Computed values

An In$_{\mathrm{Pb}}$ center (site 2 of 2) in monoclinic Pb$_{6}$S$_{5}$ (C2/m, no. 12) (1/18 substitution) was studied in r²SCAN (remark: doubtful: the cells may differ in a second way, such as a distortion that only some of them made, so their differences needn't come from the stated change), where its length of lattice vector a equals 7.201 Å, its b lattice parameter equals 12.50 Å, its lattice constant c equals 7.294 Å, its average distance from the impurity site to the 5 nearest atoms equals 3.018 Å and its volume change per atom equals 0.625 %.
An As$_{\mathrm{Se}}$ center in rhombohedral Sb$_{2}$Se$_{2}$Te (R-3m, no. 166) (1/14 substitution) was studied in r2SCAN+D3(BJ), where its length of lattice vector a equals 4.099 Å, its lattice constant c equals 29.42 Å, its average distance from the impurity site to the 3 nearest atoms equals 2.745 Å and its volume change per atom equals -0.948 %.
A Sr$_{\mathrm{Ba}}$ center (9-fold site) in monoclinic Sn$_{3}$Al$_{2}$Ba$_{3}$ (P2$_{1}$/m, no. 11) (1/12 substitution) was studied in GGA-PBEsol, where its length of lattice vector a equals 4.810 Å, its b lattice parameter equals 16.18 Å, its lattice constant c equals 6.825 Å, its average distance from the impurity site to the 9 nearest atoms equals 3.501 Å and its volume change per atom equals -0.663 %.
Within r²SCAN, monoclinic Cs$_{4}$AsI (C2/m, no. 12) is found to have a length of lattice vector a of 11.07 Å, a b lattice parameter of 6.386 Å, a lattice constant c of 10.68 Å, a mass per unit volume of 3.438 g cm⁻³, an average nearest-neighbour interatomic distance of 3.643 Å and a mean nearest-neighbour distance of Cs of 3.604 Å.
tetragonal NiCo$_{5}$Mn$_{2}$ (I4/mmm, no. 139) was studied in r²SCAN, where its length of lattice vector a equals 4.955 Å and its lattice constant c equals 7.539 Å.
Re substituting for Nb (5-fold site) in γ-Nb4N3 (I4/mmm) (1 in 20) was studied in r²SCAN, where its length of lattice vector a equals 4.383 Å, its lattice constant c equals 8.619 Å, its average distance from the impurity site to the 5 nearest atoms equals 2.194 Å and its volume change per atom equals -0.543 %.
Within r²SCAN, an Ag$_{\mathrm{Ni}}$ center (4-fold site) in orthorhombic GaNi$_{3}$Ca$_{2}$Si$_{4}$ (C222, no. 21) (1/9 substitution) is found to have a length of lattice vector a of 5.648 Å, a b lattice parameter of 5.654 Å, a lattice constant c of 9.920 Å, an average distance from the impurity site to the 4 nearest atoms of 2.640 Å and a volume change per atom of 2.123 %.
Within r²SCAN, B substituting for C (site 2 of 4) in Nb2W5C7 (P-6m2) (4.76% B) is found to have a length of lattice vector a of 2.951 Å, a lattice constant c of 19.98 Å, an average distance from the impurity site to the 6 nearest atoms of 2.236 Å and a volume change per atom of 0.431 %.
Cu substituting for Co in TiNbMoCo (F-43m) (1 in 8) was studied in GGA-PBEsol, where its length of lattice vector a equals 6.155 Å, its average distance from the impurity site to the 8 nearest atoms equals 2.687 Å and its volume change per atom equals 0.601 %.
Within HSE, Pb substituting for Si in beta-Sr2SiO4 (P21/c) (1 in 4) is found to have a length of lattice vector a of 5.822 Å, a b lattice parameter of 7.199 Å, a lattice constant c of 11.21 Å, an average distance from the impurity site to the 4 nearest atoms of 2.030 Å and a volume change per atom of 6.120 %.
Within HSE, AlSb (P42/mnm) is found to have a length of lattice vector a of 7.517 Å, a lattice constant c of 4.374 Å, a mass per unit volume of 3.998 g cm⁻³, an average nearest-neighbour interatomic distance of 2.658 Å and a minimum distance between any two atoms of 2.658 Å. In experiments on AlSb (cubic, F-43m), the density is 4.26 g/cm³ (298 K).
Within r²SCAN, orthorhombic Ga$_{3}$In$_{3}$As$_{2}$Sb$_{4}$ (C222, no. 21) is found to have a length of lattice vector a of 3.146 Å, a b lattice parameter of 23.26 Å, a lattice constant c of 7.851 Å, a mass per unit volume of 6.883 g cm⁻³, an average nearest-neighbour interatomic distance of 2.772 Å and an average distance d$_{avg}$ from In to the 6 nearest atoms of 3.040 Å.
Within GGA-PBEsol, La substituting for Ti (6-fold site) in TiO (P-62m) (1 in 18) is found to have a length of lattice vector a of 5.025 Å, a lattice constant c of 2.902 Å, an average distance from the impurity site to the 6 nearest atoms of 2.316 Å and a volume change per atom of 5.095 %.
Within r²SCAN, a Ga$_{\mathrm{Si}}$ center (site 1 of 2) in tetragonal SnSiGe$_{2}$ (P-4m2, no. 115) (1/8 substitution) is found to have a length of lattice vector a of 4.125 Å, a lattice constant c of 23.45 Å, an average distance from the impurity site to the 4 nearest atoms of 2.468 Å and a volume change per atom of 0.462 %.
Within r²SCAN, Ni substituting for Al in chalcopyrite AgAlS2 (I-42d) (1 in 10) is found to have a length of lattice vector a of 5.711 Å, a lattice constant c of 10.36 Å, an average distance from the impurity site to the 4 nearest atoms of 2.226 Å and a volume change per atom of -0.572 %.
Within HSE, a Pb$_{\mathrm{Lu}}$ center (7-fold site) in orthorhombic TaLu$_{3}$O$_{7}$ (C222$_{1}$, no. 20) (1/12 substitution) is found to have a length of lattice vector a of 7.466 Å, a b lattice parameter of 10.41 Å, a lattice constant c of 7.355 Å, an average distance from the impurity site to the 7 nearest atoms of 2.434 Å and a volume change per atom of 1.106 %.
Within GGA-PBEsol, Fe substituting for V in A15 V3Au (Pm-3n) (1 in 24) is found to have a length of lattice vector a of 4.799 Å, an average distance from the impurity site to the 14 nearest atoms of 2.774 Å and a volume change per atom of -0.584 %.
A Br$_{\mathrm{O}}$ center in O1-nickel dioxide (x_Br = 5.56%) was studied in r2SCAN+D3(BJ), where its length of lattice vector a equals 2.802 Å, its lattice constant c equals 4.944 Å, its average distance from the impurity site to the 3 nearest atoms equals 2.391 Å and its volume change per atom equals 15.36 %.
Within r²SCAN, chalcopyrite copper indium telluride is found to have a length of lattice vector a of 6.231 Å and a lattice constant c of 12.49 Å. As measured, it has a = 6.17 Å (chalcopyrite, 300 K).
hexagonal Au$_{2}$Nb (P6/mmm, no. 191) was studied in r²SCAN, where its length of lattice vector a equals 4.662 Å and its lattice constant c equals 2.743 Å. When Au2Nb (P6/mmm) is measured, a = 4.61, c = 2.72 Å (diffraction).
Within HSE, a C$_{\mathrm{N}}$ center (site 2 of 4) in monoclinic SnSi$_{2}$N$_{4}$ (Cc, no. 9) (1/16 substitution) is found to have a length of lattice vector a of 6.664 Å, a b lattice parameter of 9.858 Å, a lattice constant c of 5.779 Å, an average distance from the impurity site to the 2 nearest atoms of 1.842 Å and a volume change per atom of 1.086 %.
rhombohedral scandium(III) selenide (Sc$_{2}$Se$_{3}$) (R-3, no. 148) was studied in r²SCAN, where its length of lattice vector a equals 6.690 Å and its lattice constant c equals 19.09 Å.
Within r²SCAN, rhombohedral Ni$_{3}$Fe$_{3}$Mn (R3m, no. 160) is found to have a length of lattice vector a of 2.552 Å and a lattice constant c of 43.47 Å.
Pb substituting for S in S (P3221) (1 in 54) was studied in r²SCAN, where its length of lattice vector a equals 4.715 Å, its lattice constant c equals 4.362 Å and its average distance from the impurity site to the 2 nearest atoms equals 2.656 Å.
Within r2SCAN+D3(BJ), a Si$_{\mathrm{Ga}}$ center (next to 1 In and 3 Se) in trigonal GaIn$_{2}$TeSe$_{2}$ (P3m1, no. 156) (x_Si = 16.7%) is found to have a length of lattice vector a of 4.058 Å, a lattice constant c of 25.24 Å, an average distance from the impurity site to the 4 nearest atoms of 2.428 Å and a volume change per atom of 0.751 %.
monoclinic yttrium oxyorthogermanate (Y$_{2}$GeO$_{5}$) (C2/c, no. 15) was studied in r²SCAN, where its length of lattice vector a equals 14.88 Å, its b lattice parameter equals 6.838 Å, its lattice constant c equals 10.47 Å and its angle β between the conventional lattice vectors a and c equals 121.9 deg. In experiments on Y2GeO5 (C2/c), b = 6.829 Å (300 K, powder XRD, on the paper's own axes).
A Sb$_{\mathrm{Se}}$ center in orthorhombic Cd$_{3}$MgS$_{2}$Se$_{2}$ (Amm2, no. 38) (1/8 substitution) was studied in r²SCAN, where its length of lattice vector a equals 4.169 Å, its b lattice parameter equals 8.452 Å, its lattice constant c equals 12.14 Å, its average distance from the impurity site to the 4 nearest atoms equals 2.759 Å and its volume change per atom equals 1.314 %.
Within r2SCAN+D3(BJ), a La$_{\mathrm{Hf}}$ center (next to 6 Se) in trigonal SnHf$_{2}$Se$_{4}$Te$_{2}$ (P3m1, no. 156) (1/8 substitution) is found to have a length of lattice vector a of 3.905 Å, a lattice constant c of 19.00 Å, an average distance from the impurity site to the 6 nearest atoms of 2.908 Å and a volume change per atom of 0.980 %.
Within r²SCAN, a Lu$_{\mathrm{Mg}}$ center in wurtz-stannite Cu$_{2}$MgSiS$_{4}$ (1/4 substitution) is found to have a length of lattice vector a of 7.662 Å, a b lattice parameter of 6.436 Å, a lattice constant c of 6.105 Å, an average distance from the impurity site to the 4 nearest atoms of 2.609 Å and a volume change per atom of 1.273 %.
Within HSE, cinnabar-type mercury telluride is found to have a length of lattice vector a of 4.743 Å and a lattice constant c of 10.37 Å.
A Ru$_{\mathrm{Fe}}$ center (site 1 of 3) in tetragonal PdFe$_{3}$Ti$_{4}$ (P4/mmm, no. 123) (1/12 substitution) was studied in r²SCAN (remark: doubtful), where its length of lattice vector a equals 4.297 Å, its lattice constant c equals 6.107 Å, its average distance from the impurity site to the 8 nearest atoms equals 2.625 Å and its volume change per atom equals 0.537 %.
Within r²SCAN, Ga substituting for Al in double perovskite Sr2AlTaO6 (Fm-3m) (1 in 4) is found to have a length of lattice vector a of 7.814 Å, an average distance from the impurity site to the 6 nearest atoms of 1.951 Å and a volume change per atom of 1.056 %.